First-principles data

formula & symmetry & system & functional & remark & result & experiment \\
\hline
zinc-blende InSb & F-43m & +1% uniaxial strain along [110] & r2SCAN & - & lowest optical phonon frequency at Γ (imaginary shown as negative) 172.1 1/cm; Tr(κ$_L$)/3 at 300 K 15.86 W/mK; κ$_l$,avg (300 K, no isotope scattering) 15.97 W/mK & unstrained InSb (F-43m): thermal conductivity 0.165 W/(cm K) (298 K) \\
tetragonal NaLiAl$_2$Te$_4$ & I-4 & - & r2SCAN & - & lowest optical phonon frequency at Γ (imaginary shown as negative) 44.99 1/cm & - \\
monoclinic InGaSSe$_2$ & Cc & -0.5% equibiaxial strain in (010) & r2SCAN & - & distance from Ga to its farthest first-shell neighbor 2.459 angstrom; ε$_⊥$ (normal to the (010) plane) 0.177 % & - \\
rhombohedral GaAlB$_3$N$_5$ & R3m & +1.5% equibiaxial strain in (0001) & MS0 & - & volume per atom 8 Å³/atom & - \\
rhombohedral LiNCO & R-3 & - & PBEsol & - & low-frequency dielectric constant 7 & - \\
tetragonal Sn$_2$Si$_3$C$_4$Ge & I-4m2 & - & r2SCAN & - & formation energy per atom 0.4 eV atom⁻¹ & - \\
rhombohedral MgInAlO$_4$ & R3m & - & vdW-DF-C09 & - & directionally averaged hole effective mass (harmonic mean) 2.518 mₑ & - \\
orthorhombic RuPt & Pmma & - & HSE06 & - & electronic density of states near the Fermi level (within about 0.4 eV) 1.063 states/eV per atom & - \\
B2AsP & P-4m2 & - & PBEsol & - & G$_H$ 143.8 GPa; Hill-averaged Young's modulus 329.4 GPa; highest Gamma-point phonon wavenumber of the calculated cell 766.7 1/cm; ΔE$_{mix}$ vs. F-43m BP and F-43m BAs 15.06 meV per atom; VRH Poisson's ratio 0.145; longitudinal sound velocity v$_l$ (polycrystalline) 9.065 km s⁻¹ & - \\
hexagonal Ag$_5$Sn & P-62m & -2% equibiaxial strain in (0001) & r2SCAN+D3(BJ) & doubtful & E$_{strain}$ 9.359 meV per atom & - \\
orthorhombic MnCo & Pmma & - & optB88-vdW & - & electronic density of states near the Fermi level (within about 0.2 eV) 1.031 states/eV per atom; ⟨v$_F$⟩ 2.739 10⁵ m/s & - \\
tetragonal ZnLi$_3$ & I4/mmm & same cell size and shape as ZnAl$_3$ & LDA & - & electronic density of states near the Fermi level (within about 0.2 eV) 0.382 states/eV per atom; ⟨v$_F$⟩ 8.350 10⁵ m/s & - \\
monoclinic Cd$_3$Pt$_6$CoNi$_2$ & C2/m & - & HSE06 & - & computed band gap E$_g$ 0.0 eV & - \\
cubic MgO$_2$ & Pa-3 & - & GAM & - & lowest optical phonon frequency at Γ (imaginary shown as negative) 225.9 1/cm & - \\
monoclinic InGa$_3$P$_4$ & Pm & - & evGW0@r2SCAN & - & computed band gap E$_g$ 2.1 eV & - \\
Ni$_2$SiO$_4$ spinel & - & +3% equibiaxial strain in (111) & PBEsol+DMFT & - & largest persistent d-electron local moment in the paramagnet 1.892 μ_B; instantaneous d-shell moment (maximum over sites) 1.921 μ_B & - \\
tetragonal In$_2$GeTe & I-42d & +1.6% biaxial strain parallel to (001), zero out-of-plane strain & HISS & - & computed direct gap E$_g$,dir 0.623 eV; E$_{strain}$ 5.196 meV per atom; average in-plane stress (tensile positive) 1.562 GPa & - \\
cubic Ba$_4$O$_3$ & P-43m & - & PBEsol & doubtful: the gap is so narrow that the bands may be inverted & directionally averaged hole effective mass (harmonic mean) 0.495 mₑ & - \\
tetragonal PtS & P4$_2$/m & -1.5% equibiaxial strain in (001) & HSE06 & - & volume per atom 17 Å³/atom & unstrained PtS (P42/mmc): volume 18.36 Å³/atom (diffraction) \\
rhombohedral NbPdS$_2$ & R-3m & - & PBEsol & - & formation energy per atom -0.8 eV atom⁻¹ & - \\
triclinic TeSe$_3$O & P1 & -2% equibiaxial strain in (010) & HSE06 & - & volume per atom 29 Å³/atom & - \\
rock-salt BaTe & Fm-3m & - & PET-OMAD-S (machine-learned potential) & - & volume per atom 42 Å³/atom & volume 42.62 Å³/atom (diffraction) \\
monoclinic MgPb$_2$I$_6$ & C2/m & uniaxially strained by -1.5% along [010] & PET-MAD-S 1.6+D3(BJ) (machine-learned potential) & - & lowest optical phonon frequency at Γ (imaginary shown as negative) 17.72 1/cm & - \\
Sc2NiAs & Amm2 & -1% biaxial strain in the (001) plane & HSE06 & without LO-TO splitting & highest optical phonon frequency at Γ 270 1/cm & - \\